DFT results

Within HSE06@PBE, InAl5P2As4 (Pmm2) (+2.4% biaxial strain in the (010) plane) is found to have a theoretical direct band gap of 1.951 eV. Within PET-OMat-S (machine-learned potential), Ba2HfZrO6 (Fm-3m) ((001) plane strained biaxially by -1%) is found to have an energy relative to the unstrained structure of 3.223 meV atom⁻¹ and a half-trace of the in-plane stress tensor (compression negative) of -3.514 GPa. Within MACE-MPA-0 (machine-learned potential), chalcopyrite AgInSe2 (I-42d) is found to have an atomic volume of 29 Å^3/atom. In experiments on it, the volume is 27.00 Å³/atom (diffraction). Within PBE+U, Mn3Cr4O6F6 (I-43m) is found to have a unit-cell edge length a of 8.413 Å. Within PBE+U, MnHfNb2O8 (P2) is found to have an atomic volume of 12 Å^3/atom. Within MACE-MPA-0 (machine-learned potential), LiNbO3 (Amm2) is found to have a formation energy per atom of -2.6 eV atom⁻¹. Measurements on LiNbO3 (rhombohedral, R3c) find a formation enthalpy of -1342 kJ/mol (powder, 298 K, oxide melt solution calorimetry with thermochemical cycle). Ag2PbGeTe4 (Ama2) was studied in GGA-PBEsol (remark: doubtful: the gap is so narrow that the bands may be inverted), where its electron band mass equals 0.28 m₀. Co3PdPt3 (R3) was studied in GGA-PBEsol, where its D_calc equals 15.60 g/cm³, its average nearest-neighbor distance ⟨dNN⟩ equals 2.586 Å, its unit-cell edge length a equals 7.009 Å, its cell parameter along the c axis equals 6.519 Å and its avg. NN distance at the Pt site (12 neighbors) equals 2.662 Å. ordered InP0.75As0.25 (R-3m) ((10-10) plane strained biaxially by -0.8%) was studied in GFN1-xTB (tight binding), where its energy relative to the unstrained structure equals 0.825 meV atom⁻¹ and its half-trace of the in-plane stress tensor (compression negative) equals -0.905 GPa. RbH2PO3Te (Cm) was studied in r²SCAN (remark: doubtful), where its harmonic mean of the directional hole effective masses equals 1.588 m₀. Within GGA-PBE, Ga3As2Sb (P3m1) is found to have a unit-cell edge length a of 4.181 Å, a cell parameter along the c axis of 10.25 Å, a D_calc of 5.146 g/cm³ and an average nearest-neighbor distance ⟨dNN⟩ of 2.520 Å. Within GGA-PBE, HfZrNb2O8 (P2/m) (+3% strain along [010], no Poisson relaxation) is found to have an average nearest-neighbor distance ⟨dNN⟩ of 2.182 Å, a shortest Nb nearest-neighbour distance of 2.175 Å and a maximum distance from Nb to its first-shell neighbors of 2.213 Å. Within MACE-MPA-0 (machine-learned potential), In3PAsBi (Imm2) is found to have a G_VRH of 15.92 GPa and a Hill Young's modulus EH of 43.06 GPa. Within GGA-PBE, AgCo3 (Pm-3m) (lattice parameters set to RhCo3 values) is found to have an electronic density of states near the Fermi level (within about 0.2 eV) of 1.085 states/eV per atom, an average electron speed at the Fermi level of 3.152 10⁵ m/s, a spin polarisation in the vicinity of the Fermi level of -74.65 %, a G_VRH of 92.33 GPa, a Hill Young's modulus EH of 242.5 GPa and a single-crystal elastic constant C11 of 290.7 GPa. Within GGA-PBE, Hf2ZrNb2N5 (R-3m) ((0001) plane strained biaxially by -1%) is found to have an atomic volume of 11 Å^3/atom. Tl2Ga2SeTe3 (Fmm2) was studied in GGA-PBEsol, where its maximum distance from Tl to its first-shell neighbors equals 3.510 Å. Within LDA, NiB (P63/mmc) is found to have an electronic density of states near the Fermi level (within about 0.2 eV) of 0.550 states/eV per atom and an average electron speed at the Fermi level of 3.910 10⁵ m/s. Within GLLB-SC, Cs2Tl2I3Cl3 (R3m) ((0001) plane strained biaxially by +0.5%) is found to have a theoretical direct band gap of 1.564 eV. Within PBE+D3(BJ), Cu2OSe (P-4m2) (+1.6% biaxial strain in the (001) plane) is found to have a theoretical band gap Eg of 0.0 eV. Zr3Ta5C8 (R-3m) (under uniaxial strain of -0.8% in the [0001] direction) was studied in GGA-PBE, where its theoretical band gap Eg equals 0.0 eV. ordered Al1.5Ga0.5O3 (Cm) ((010) plane strained biaxially by -3%) was studied in LDA (remark: doubtful), where its harmonic mean of the directional hole effective masses equals 3.950 m₀. Within GGA-PBEsol, YInAl2N4 (C2/m) (remark: doubtful) is found to have a harmonic mean of the directional hole effective masses of 1.004 m₀. rock-salt BaS (Fm-3m) was studied in r²SCAN, where its atomic volume equals 33 Å^3/atom. In the lab, it shows a volume of 32.58 Å³/atom (diffraction). Pt2Pd3RuSi3 (Pm) (under uniaxial strain of -1.5% in the [100] direction) was studied in r²SCAN, where its maximum distance from Si to its first-shell neighbors equals 2.621 Å and its mean transverse strain ε_trans equals 0.671 %. Within GGA-PBEsol, CaTi3O6 (P4/mmm) is found to have a formation energy per atom of -2.8 eV atom⁻¹. Within GGA-PBEsol, an isolated sheet of MoS2 (under an in-plane biaxial strain of +1.2%) is found to have an ionization potential of 5.9 eV. Mg2Cd2SeTe3 (Cm) was studied in GGA-PBEsol, where its theoretical band gap Eg equals 1.2 eV. La2PtPdBi2 (R3m) was studied in SevenNet-0 (machine-learned potential), where its single-crystal elastic constant C44 equals 26.88 GPa, its isotropic Poisson ratio (VRH) equals 0.349, its speed of sound (longitudinal, polycrystalline) equals 3.216 km s⁻¹, its speed of sound (shear waves, polycrystal) equals 1.550 km s⁻¹ and its ΘD (elastic) equals 170.2 K. Within GGA-PBE, Sn (P63/mmc) (remark: doubtful) is found to have a D_calc of 5.366 g/cm³. Experiment gives Sn (white, tetragonal, I41/amd) a density of 7.31 g/cm³ (298 K). V2O3 (R-3m) ((0001) plane strained biaxially by -1.6%) was studied in GGA-PBEsol, where its electronic density of states near the Fermi level (within about 0.2 eV) equals 0.439 states/eV per atom, its energy relative to the unstrained structure equals 8.001 meV atom⁻¹ and its half-trace of the in-plane stress tensor (compression negative) equals -4.213 GPa. PdNi6AuIn4 (Pmm2) was studied in AM05, where its electronic density of states near the Fermi level (within about 0.4 eV) equals 0.766 states/eV per atom. Within PBE+U, Co5SbO8 (R-3m) is found to have a net magnetization of 0.1 Bohr magnetons per atom.